First-principles data

We ran DFT (PBEsol) on Ti3Ru5 [Im-3m] (on the lattice of Ti3Fe5) and found that its mean density of states in a window of roughly ±0.2 eV centred on E_F is 0.949 states/eV per atom, its spin polarization near E_F is -4.83 % and its largest on-site spin moment is 0.436 μ_B.

We ran PET-MAD-S 1.6+D3(BJ) (machine-learned potential) on Hf2SnO6 [P-3m1] (at 5 GPa) and found that its lowest Γ-point phonon frequency excluding acoustic modes (imaginary reported as negative) is 89.66 cm-1.

We ran DFT (PBEsol) on TiO2 [Fd-3m] (+3% biaxial strain in the (001) plane) and found that its mean atomic volume is 24.4 Å^3/atom. Measurements on unstrained TiO2 (P42/mnm) find a volume of 10.41 Å³/atom (diffraction).

When a sheet of SnGeSSe is calculated with hybrid DFT (HSE06), the theoretical minimum direct energy gap is 1.788 eV.

When C2 Nb1 Si1 [Pm] is calculated with PET-OMAD-S (machine-learned potential) (remark: without LO-TO splitting), the ω_max(Γ) is 774 cm-1.

When PbFCl-type yttrium oxide chloride is calculated with MACE-MPA-0 (machine-learned potential), the lowest Γ-point phonon frequency excluding acoustic modes (imaginary reported as negative) is 85.15 cm-1.

We ran DFT (PBEsol) on PtPdSn8 [C222] and found that its heat of formation is -0.31 eV atom⁻¹.

When As2 Cr2 K1 [I4/mmm] is calculated with DFT (PBE), the mean atomic volume is 23.1 Å^3/atom.